With DFT-PBEsol, we obtain for VPt₃ in P6₃/mmc a Poisson's ratio (Hill average) of 0.355, a longitudinal speed of sound in a polycrystal of 4.643 km/s, a transverse speed of sound in a polycrystal of 2.201 km/s and an elastic Debye temperature of 302.9 K.
With DFT-PBEsol, we obtain for Ti3Ni2Si3Ge in Cm (on the lattice of Hf3Ni2Si3Ge) a computed band gap of 0.0 eV.
When unstrained MgTe (F-43m) is measured, the band gap is 3.6 eV. With SCAN0, we obtain for NiAs-type MgTe ([11̄00] axis strained uniaxially by +0.5%) a computed band gap of 2.4 eV.
Measurements on LaTaN2O (alloy, Imma) find a band gap of 2.0 eV (optical measurement). Calculations on LaTaN₂O in P3₂21 with DFT (LDA) yield a computed smallest direct gap of 1.378 eV.
With TASK, we obtain for Kr in Fm-3m (remark: doubtful) a hole mass (harmonic mean over directions) of 3.633 m_e.
Calculations on Ba₄PtAu in C2/m with DFT-PBEsol (remark: without LO-TO splitting) yield a top optical phonon of 103 cm⁻¹.
With hybrid DFT (HSE06), we obtain for W₂VSe₄Te₂ in P3m1 a net moment of 0.1 μB per atom.
With DFT-PBEsol, we obtain for BeCdHgSe₃ in P3m1 (-1% biaxial strain parallel to (0001)) a volume of 24 Å³ per atom.
With DFT-PBEsol, we obtain for Ca7Bi3O2 in I4/mmm (+2.4% biaxial strain in the (001) plane) a density of states within about 0.4 eV of the Fermi level of 0.481 states/eV per atom and a mean in-plane stress, positive in tension of 1.437 GPa.
Calculations on LiAuSe in Cmcm with hybrid DFT (HSE06) yield a volume of 25 Å³ per atom.
With DFT-PBEsol, we obtain for MnCo₂Pt₉ in P4/mmm a volume of 14 Å³ per atom.
Calculations on Si₃Ge₆C in R3m ([0001] axis strained uniaxially by -1%) with GFN1-xTB (tight binding) yield a density of states within about 0.2 eV of the Fermi level of 0.112 states/eV per atom.
Calculations on SiBi₄Te₇ in P3̄m1 (+1.5% biaxial strain parallel to (0001)) with r²SCAN+rVV10 yield an energy relative to the unstrained cell of 3.229 meV/atom and a mean in-plane stress, positive in tension of 1.031 GPa.
With DFT-PBEsol, we obtain for Mg₂PN₃ in Cmc2₁ ([001] axis strained uniaxially by -0.75%) an onset of strong absorption (10 per μm) of 4.931 eV, a reflectance at 589 nm of 13.61 %, a refractive index at 589 nm of 2.169, an extinction coefficient at 589 nm of 0.000, a refractive index at 193 nm of 2.602 and an extinction coefficient at 193 nm of 0.931.
When C11H17NO3 (P1) is measured, the volume is 8.79 Å³/atom (150 K, diffraction). Calculations on C₁₁H₁₇NO₃ in P1 with PET-MAD-S 1.6+D3(BJ) (machine-learned potential) (remark: doubtful: the cell isn't fully relaxed) yield a volume of 8 Å³ per atom.
With DFT (r2SCAN), we obtain for Cd7HgSeTe7 in Pmm2 a hole mass (harmonic mean over directions) of 0.167 m_e.
Calculations on Li₃NbS₃Se in R3m with PET-OMat-S (machine-learned potential) yield a shear modulus (Hill average) of 6.38 GPa, a Young's modulus (Hill average) of 15.97 GPa, an elastic constant C11 of 18.82 GPa, an elastic constant C12 of 5.18 GPa, an elastic constant C13 of 8.64 GPa and an elastic constant C33 of 14.35 GPa.
With DFT-PBEsol, we obtain for Zr₂RuPt₃Si₄ in P4̄m2 (under 20 GPa pressure) a computed band gap of 0.0 eV.
Calculations on Ag₃NbSeTe₃ in Ima2 (ordered, space group Cm, 42% unlike pairs) with MACE-MPA-0 (machine-learned potential) yield a bulk modulus of 20 GPa.
With DD-RSH-CAM, we obtain for AlHf₂NbO₈ in I4̄m2 a computed smallest direct gap of 5.296 eV and a median energy of the optical transitions of 11.32 eV.
With PET-OMat-S (machine-learned potential), we obtain for Zr₂TeSe in Amm2 a volume of 22 Å³ per atom.
Calculations on RbAgSiF₆ in P312 with hybrid DFT (HSE06) yield an energy of formation of -2.8 eV per atom.
Calculations on C₇H₃F₂P in P2₁/m with G0W0+BSE yield a binding energy of the lowest direct exciton of 1.760 eV, an energy of the lowest bright exciton of 3.758 eV and a refractive index at 589 nm with excitons of 1.813.
Calculations on Ga₃AlN₂As₂ in Pm with hybrid DFT (HSE06) (remark: doubtful: it includes the strain energy of another functional's geometry) yield an energy of formation of -0.3 eV per atom.
With PET-OMAD-S (machine-learned potential), we obtain for Pd₅TlSb in P4/mmm an elastic constant C44 of 64.26 GPa, a Poisson's ratio (Hill average) of 0.358, a longitudinal speed of sound in a polycrystal of 4.199 km/s, a transverse speed of sound in a polycrystal of 1.974 km/s and an elastic Debye temperature of 256.2 K.
With DFT-PBEsol, we obtain for Cu₂Cr₃SbSe₈ in R3̄m (120° magnetic order) a net moment of 0.0 μB per atom.
With hybrid DFT (HSE06), we obtain for BaBiCuTe₃ in Cmcm an onset of strong absorption (10 per μm) of 2.121 eV, a reflectance at 589 nm of 39.63 %, a refractive index at 589 nm of 4.352, an extinction coefficient at 589 nm of 0.437, a refractive index at 193 nm of 1.405 and an extinction coefficient at 193 nm of 2.095.
With DFT-PBEsol, we obtain for KNa₄Cl₅ in Immm a bulk modulus of 24 GPa.
With DFT (r2SCAN), we obtain for Ca₃AlNSb₂ in Immm a density of states within about 0.2 eV of the Fermi level of 0.104 states/eV per atom.
Calculations on AgCuHgSnTe₄ in I4̄ ([100] axis strained uniaxially by -3%) with DFT (r2SCAN) yield an energy relative to the unstrained cell of 2.559 meV/atom and a uniaxial stress, positive in tension of -0.810 GPa.
With PBEsol0, we obtain for Ga₄Al₄Te₃SeS₄ in P3m1 a computed smallest direct gap of 2.405 eV.
With PET-MAD-S 1.6 (machine-learned potential), we obtain for Mo₂W₅ in R3̄m (using the Ta₂W₅ cell parameters) a bulk modulus of 205 GPa.